Simulation summary

DFT-PBEsol run on KSn2Se4 in Cm finished: calculated band gap = 1.15 eV
N12 run on Hf3RuZn2 in P4/mmm finished: calculated band gap = 0.00 eV
HSE12s run on niobium diselenide (NbSe₂) in #63 finished: calculated band gap = 0.00 eV [experiment: NbSe2 (P63/mmc): band gap = 0 eV (a metal, no gap)]
B3LYP run on YAgSeTe in C2/m finished: calculated band gap = 2.73 eV
HSE03 run on Pb₃SeTe₂ in #59, (100) surface, 4.5 Å thin film finished: calculated band gap = 1.44 eV
HSE06+D3(BJ) run on IGZO (InGaZnO₄) in #160 finished: calculated band gap = 2.96 eV [experiment: InGaZnO4 (R-3m): band gap = 3.27 eV (powder, optical gap)]
HISS run on FeCo5Ga6 in Immm, (001) surface, 18.1 Å film finished: calculated band gap = 0.00 eV
DFT-r2SCAN run on Pt₂CuZn in #166, (112̄0) surface, 6.9 Å thin film finished: calculated band gap = 0.00 eV
DFT-HSE06 run on KAs2 in C2/m finished: calculated band gap = 1.07 eV
optB88-vdW run on BaAgI3 in C2/m, (001) surface, 15.2 Å film finished: calculated band gap = 2.64 eV
DFT-HSE06 run on YMnGe in #129 finished: calculated band gap = 0.00 eV
DFT-PBEsol run on ordered MgSe₀.₆S₀.₂Te₀.₂ in #8 finished: calculated band gap = 1.54 eV